Simulation summary

| formula | symmetry | case | functional | remark | result | experimental value |
|---|---|---|---|---|---|---|
| trigonal Zr$_3$CN$_2$ | P$\bar{3}$m1, no. 164 | Ta atom occupying a Zr lattice site (next to 6 N), with 8.33% tantalum | GGA-PBE | - | lattice constant a 3.262 Å; lattice constant c 7.974 Å; mean distance from the doped site to its 6 nearest neighbours 2.236 Å; change in volume per atom -1.081 % | - |
| tetragonal potassium tin chloride (KSn$_2$Cl$_5$) | I4/mcm, no. 140 | - | r²SCAN | - | lattice constant a 8.030 Å; lattice constant c 14.05 Å | - |
| orthorhombic tungsten titanium oxide (WTi$_3$O$_8$) | Cmmm, no. 65 | - | GGA-PBE | - | lattice constant a 6.597 Å; lattice constant b 6.719 Å; lattice constant c 5.911 Å | - |
| monoclinic In$_2$GaSb$_2$As | Cm, no. 8 | - | GGA-PBE | - | lattice constant a 14.84 Å; lattice constant b 4.486 Å; lattice constant c 6.351 Å; density 5.361 g/cm³; mean distance to the nearest neighbour 2.632 Å; β of the conventional cell 115.1 ° | - |
| hexagonal tungsten molybdenum sulfide (WMoS$_4$) | P$\bar{6}$m2, no. 187 | Sb atom occupying a Mo lattice site, doped with 11.1% antimony and biaxially strained by +2.25% in the (0001) plane | PBE+D3(BJ) | - | lattice constant a 3.223 Å; lattice constant c 11.99 Å; mean distance from the doped site to its 6 nearest neighbours 2.547 Å; change in volume per atom -0.342 % | - |
| HfCoNiSi2 | C2/m | - | r²SCAN | - | lattice constant a 10.32 Å; lattice constant b 3.700 Å; lattice constant c 7.399 Å | - |
| trigonal hafnium titanium nitride (Hf$_5$TiN$_6$) | P$\bar{3}$m1, no. 164 | C atom occupying a N lattice site (site 2 of 3), with 4.17% carbon | GGA-PBE | - | lattice constant a 3.188 Å; lattice constant c 15.52 Å; mean distance from the doped site to its 6 nearest neighbours 2.193 Å; change in volume per atom 0.307 % | - |
| trigonal InScNBi | P3m1, no. 156 | - | GGA-PBE | - | lattice constant a 3.588 Å; lattice constant c 8.171 Å; density 6.978 g/cm³; mean distance to the nearest neighbour 2.302 Å; shortest distance between two atoms 2.006 Å | - |
| tungsten sulfide (WS$_2$) | - | isolated sheet | GGA-PBE | - | lattice constant a 3.186 Å; mean distance to the nearest neighbour 2.420 Å; height between the outermost atoms 3.145 Å; mean distance from W to its 6 nearest neighbours 2.420 Å | - |
| tetragonal niobium titanium oxide (NbTiO$_4$) | I$\bar{4}$m2, no. 119 | - | GGA-PBE | - | lattice constant a 3.922 Å; lattice constant c 9.777 Å; density 4.522 g/cm³; mean distance to the nearest neighbour 2.004 Å; shortest distance between two atoms 2.002 Å | - |
| rhombohedral cadmium mercury sulfide (Cd$_4$HgS$_5$) | R3m, no. 160 | - | GGA-PBE | - | lattice constant a 4.206 Å; lattice constant c 51.45 Å; density 5.122 g/cm³; mean distance to the nearest neighbour 2.572 Å; shortest distance between two atoms 2.570 Å | Cd4HgS5 (phase not stated): density = 5.492 g/cm³ (orthorhombic, calculated from X-ray cell) |
| monoclinic iridium platinum silicide (IrPt$_3$Si$_4$) | Pm, no. 6 | Ga atom occupying a Si lattice site (site 1 of 4), with 25% gallium | r²SCAN | - | lattice constant a 5.495 Å; lattice constant b 3.575 Å; lattice constant c 6.144 Å; mean distance from the doped site to its 8 nearest neighbours 2.624 Å; change in volume per atom 1.734 % | - |
| PdNiSi2 | P21/m | - | GGA-PBEsol | - | lattice constant a 5.321 Å; lattice constant b 3.416 Å; lattice constant c 5.824 Å; density 6.941 g/cm³; mean distance to the nearest neighbour 2.327 Å; β of the conventional cell 90.47 ° | - |
| GaB5N5As | P1 | - | r2SCAN+D3(BJ) | - | lattice constant a 2.510 Å; lattice constant b 6.671 Å; lattice constant c 9.053 Å; density 3.027 g/cm³; mean distance to the nearest neighbour 1.531 Å; mean distance from Ga to its nearest neighbour 1.904 Å | - |
| monoclinic Sn$_3$GeO$_8$ | P2, no. 3 | Ti atom occupying a Sn lattice site (site 2 of 3), site fraction 1/6 | GGA-PBEsol | - | lattice constant a 4.632 Å; lattice constant b 5.615 Å; lattice constant c 5.088 Å; mean distance from the doped site to its 6 nearest neighbours 1.967 Å; change in volume per atom -2.061 % | - |
| tetragonal scandium indium nitride (ScInN$_2$) | P4/mmm, no. 123 | Co atom occupying an In lattice site, site fraction 1/8 | GGA-PBEsol | - | lattice constant a 3.193 Å; lattice constant c 4.558 Å; mean distance from the doped site to its 6 nearest neighbours 2.134 Å; change in volume per atom -2.677 % | - |
| tetragonal SnSiTe | P4/nmm, no. 129 | Se atom occupying a Te lattice site, site fraction 1/8 | r2SCAN+rVV10 | - | lattice constant a 3.715 Å; lattice constant c 10.74 Å; mean distance from the doped site to its 4 nearest neighbours 2.850 Å; change in volume per atom -1.179 % | - |
| TaWS4 | Cm | - | PBE+D3(BJ) | - | lattice constant a 11.99 Å; lattice constant b 3.233 Å; lattice constant c 5.613 Å | - |
| rhombohedral rubidium lutetium oxide (RbLuO$_2$) | R$\bar{3}$m, no. 166 | Hf atom occupying a Lu lattice site, with 25% hafnium | r²SCAN | - | lattice constant a 3.375 Å; lattice constant c 19.49 Å; mean distance from the doped site to its 6 nearest neighbours 2.145 Å; change in volume per atom -2.041 % | - |
| Pt4GeSi3 | Pm | As substituting for Si (site 2 of 3), 1 in 12 | GGA-PBE | - | lattice constant a 5.728 Å; lattice constant b 3.680 Å; lattice constant c 6.051 Å; mean distance from the doped site to its 8 nearest neighbours 2.711 Å; change in volume per atom 1.121 % | - |
| tetragonal lutetium scandium arsenide (LuScAs$_2$) | P4/mmm, no. 123 | - | GGA-PBE | - | lattice constant a 3.963 Å; lattice constant c 5.602 Å; density 6.980 g/cm³; mean distance to the nearest neighbour 2.801 Å; mean distance from As to its 6 nearest neighbours 2.802 Å | - |
| w-BN | P6$_3$mc, no. 186 | C atom occupying a N lattice site, site fraction 1/18 | LDA | - | lattice constant a 2.532 Å; lattice constant c 4.197 Å; mean distance from the doped site to its 4 nearest neighbours 1.572 Å; change in volume per atom 0.795 % | - |
| hexagonal ZrMoCS | P$\bar{6}$m2, no. 187 | P atom occupying a S lattice site (next to 6 Mo), with 12.5% phosphorus | GGA-PBEsol | - | lattice constant a 3.306 Å; lattice constant c 11.58 Å; mean distance from the doped site to its 6 nearest neighbours 2.490 Å; change in volume per atom -0.179 % | - |
| lanthanum telluride (LaTe$_3$) | - | Se atom occupying a Te lattice site (4-fold site) in a sheet, site fraction 1/24 | GGA-PBEsol | doubtful: the cells may differ in a second way, such as a distortion that only some of them made, so their differences needn't come from the stated change | lattice constant a 4.209 Å; lattice constant b 6.248 Å; change in area per atom 4.155 % | - |
| monoclinic W$_2$Mo$_2$SSe$_7$ | Cm, no. 8 | - | PBE+D3(BJ) | - | lattice constant a 26.02 Å; lattice constant b 3.261 Å; lattice constant c 5.647 Å | - |
| hexagonal titanium sulfide (TiS) | P$\bar{6}$m2, no. 187 | - | LDA | - | lattice constant a 3.199 Å; lattice constant c 3.164 Å; density 4.733 g/cm³; mean distance to the nearest neighbour 2.432 Å; shortest distance between two atoms 2.432 Å | a = 3.287, c = 3.21 Å (powder); TiS (hexagonal, P63/mmc): density = 4.46 g/cm³ (theoretical density) |
| trigonal vanadium selenide (VSe$_2$) | P$\bar{3}$m1, no. 164 | - | PBE+D3(BJ) | - | lattice constant a 3.303 Å; lattice constant c 5.973 Å; density 6.148 g/cm³; mean distance to the nearest neighbour 2.473 Å; mean spacing of the layers 5.973 Å | a = 3.356, c = 6.104 Å (1T trigonal, powder X-ray diffraction) |
| zinc-blende SnC | - | - | r²SCAN | - | lattice constant a 5.051 Å; density 6.738 g/cm³; mean distance to the nearest neighbour 2.187 Å; shortest distance between two atoms other than H 2.187 Å | - |
| monoclinic GeSi$_2$N$_4$ | Cc, no. 9 | - | GGA-PBEsol | - | lattice constant a 6.538 Å; lattice constant b 9.332 Å; lattice constant c 5.686 Å; density 4.320 g/cm³; mean distance to the nearest neighbour 1.754 Å; β of the conventional cell 125.0 ° | - |
| hexagonal indium copper antimonide (InCu$_2$Sb) | P$\bar{6}$m2, no. 187 | - | GGA-PBE | - | lattice constant a 4.192 Å; lattice constant c 5.089 Å; density 7.799 g/cm³; mean distance to the nearest neighbour 2.627 Å; shortest distance between two atoms 2.519 Å | - |
| monoclinic SnGeSeTe | Pm, no. 6 | - | rev-vdW-DF2 | - | lattice constant a 4.601 Å; lattice constant b 4.171 Å; lattice constant c 11.61 Å; density 5.933 g/cm³; mean distance to the nearest neighbour 2.734 Å; β of the conventional cell 90.57 ° | - |
| trigonal tin silicide (SnSi$_5$) | P3m1, no. 156 | In atom occupying a Sn lattice site, site fraction 1/4 | GGA-PBEsol | - | lattice constant a 3.944 Å; lattice constant c 9.841 Å; mean distance from the doped site to its 4 nearest neighbours 2.528 Å; change in volume per atom -0.393 % | - |